DFT results

At the r²SCAN+D3(BJ) level, the neutral point defect S_Se (site 2 of 2) in SnSSe (P3m1, trigonal) (24-atom supercell, elemental reference states) (remark: doubtful: it includes the strain energy of another functional's geometry) shows a defect formation energy of -0.23 eV.
Experiment gives GaTe (P63/mmc) a smallest direct gap of 1.45 eV (film, optical transmission). According to HSE06@PBE, a nanosheet of GaTe (gallium(II) telluride) (R3m, rhombohedral) (layer count 1) has a computed direct band gap of 2.621 eV.